When cubic sodium thiophosphate is calculated with r2SCAN+D3(BJ), the calculated band gap is 2.6 eV. Measurements on Na3PS4 (P-421c) find a band gap of 4.05 eV (powder, UV-vis diffuse reflectance).
We ran DFT (PBE) on YSc3Ga2N6 [#25] and found that its calculated band gap is 0.9 eV.